Computed values

Within r2SCAN, CuScW2O8 (space group P2/c) is found to have a volume of 11.3 Å³ per atom.

karrooite (MgTi2O5) was studied in r2SCAN+rVV10, where its volume equals 11.3 Å³ per atom. In the lab, it shows a volume of 11.37 Å³/atom (diffraction).

Within r2SCAN, Dy2RuCd2 (space group I4/mmm) is found to have a volume of 22.4 Å³ per atom.

Within r2SCAN+rVV10, orthorhombic Pr3SiS2 (space group #71) (spin polarization neglected) is found to have a volume of 25.8 Å³ per atom.

Within r2SCAN+rVV10, Ni2Ir (space group Cmcm) is found to have a volume of 11.8 Å³ per atom.

triclinic La8Ga7SbO24 (space group #2) (spin polarization neglected) was studied in HSE06, where its volume equals 12.4 Å³ per atom.

hexagonal Sr3Rh(CN)3 (space group #176) was studied in r2SCAN, where its volume equals 18.5 Å³ per atom.

Within r2SCAN+rVV10, orthorhombic Ag2HgSI2 (space group #36) is found to have a volume of 30.6 Å³ per atom. In experiments on it, the volume is 30.60 Å³/atom (diffraction).

Within r2SCAN+rVV10, monoclinic AuIrTe4 (space group #10) is found to have a volume of 26.6 Å³ per atom.

rhombohedral HgZnSe2 (space group #160) was studied in rev-vdW-DF2, where its volume equals 26.4 Å³ per atom.

orthorhombic Ta3SiC (space group #63) was studied in r2SCAN, where its volume equals 14.2 Å³ per atom.

MgHgTe2 (space group R3m) was studied in r2SCAN, where its volume equals 34.5 Å³ per atom.

triclinic CrZr2O6 (space group #2) was studied in r2SCAN+U+rVV10, where its volume equals 9.6 Å³ per atom.

Within r2SCAN, Sm3GaC (space group Pm-3m) is found to have a volume of 24.7 Å³ per atom.

monoclinic YIn3N4 (space group #8) was studied in r2SCAN+rVV10, where its volume equals 16.1 Å³ per atom.

Within r2SCAN, orthorhombic V12PtGe3 (space group #47) is found to have a volume of 13.4 Å³ per atom.

monoclinic YBi12Sc11O48 (space group #5) was studied in r2SCANh, where its volume equals 12.6 Å³ per atom.

orthorhombic TiCuAl (space group #74) was studied in r2SCAN, where its volume equals 14.5 Å³ per atom.

Within r2SCAN, tetragonal Ga2TeS2 (space group #109) is found to have a volume of 26.1 Å³ per atom.

triclinic Gd8InAl7O24 (space group #2) was studied in r2SCAN, where its volume equals 10.8 Å³ per atom.

TiO2(B) (space group #12) was studied in r2SCAN+rVV10, where its volume equals 11.8 Å³ per atom. Experiment gives TiO2 (P42/mnm) a volume of 10.41 Å³/atom (diffraction).

Within r2SCAN, tetragonal AgGa5Se4S4 (space group #111) is found to have a volume of 23.5 Å³ per atom.

monoclinic Ir3Zn8 (space group #12) was studied in r2SCAN, where its volume equals 13.6 Å³ per atom.

Within r2SCAN, orthorhombic ZrIr (space group #63) is found to have a volume of 18.3 Å³ per atom. Experiment gives ZrIr (Pm-3m) a volume of 18.26 Å³/atom (diffraction).